At the DFT-PBE level, a sheet of InTaPCl (remark: without LO-TO splitting) shows a highest optical phonon frequency at Γ of 437 cm-1.

According to rVV10, InAuSeTe in No. 160 (+2.4% strain along [0001], no Poisson relaxation) has a density of states N(E) averaged over approximately EF ± 0.2 eV of 0.237 states/eV per atom and a Fermi velocity averaged over the Fermi surface of 4.353 10⁵ m/s.

At the DFT-PBEsol level, SrKCO₃F in No. 187 shows an average volume per atom of 15.9 Å3/atom. When it is measured, the volume is 16.07 Å³/atom (293 K, diffraction).

At the optB88-vdW level, RuHfSr₂O₆ in No. 123 ((110) biaxial strain, ε = +3%) shows a calculated energy gap of 0.00 eV.

According to DFT-PBE, MnLi₂Cl₄ in No. 69 (+3% biaxial strain parallel to (001), zero out-of-plane strain) has a total magnetic moment per atom of 0.00 μB/atom.

At the PBE0@PBE level, trigonal GeSb₄Te₇ (remark: doubtful: the step to a band edge, which was taken from another method's bands, may not hold here) shows a calculated minimum direct band gap of 0.725 eV.

At the DFT-r2SCAN level, TiSnBa₂O₆ in No. 123 (P = 2 GPa) (remark: doubtful) shows a directionally averaged hole effective mass (harmonic mean) of 1.453 mₑ.

At the r2SCAN+D3(BJ) level, Mo₂SSe₂Te in No. 8 (uniaxial strain ∥ [001]: -1.2%) shows a directionally averaged hole effective mass (harmonic mean) of 1.107 mₑ, an elastic strain energy of 1.733 meV per atom and a σ_uniaxial (tensile > 0) of -2.113 GPa.

According to DFT-PBE, InGa3As2Sb2 in Cmm2 has an average volume per atom of 28.3 Å3/atom.

According to DFT-PBE, Sn₂PbBaO₆ in No. 123 (-3% strain along [110], no Poisson relaxation) has an elastic strain energy of 11.36 meV per atom and a σ_uniaxial (tensile > 0) of -8.329 GPa.

At the DFT-r2SCAN level, Sc₂O₃ in No. 12 (-3.6% strain along [001], no Poisson relaxation) shows a conduction-band effective mass of 3.22 mₑ.

According to BKS (force field), SiO₂ in No. 33 (remark: doubtful: it relaxed to a cell whose proportions differ from the given one's by over 8%; without LO-TO splitting) has a highest optical phonon frequency at Γ of 1269 cm-1. As measured, SiO2 (rutile (stishovite), P42/mnm) has a highest zone-centre phonon of 967 cm⁻¹ (Raman scattering).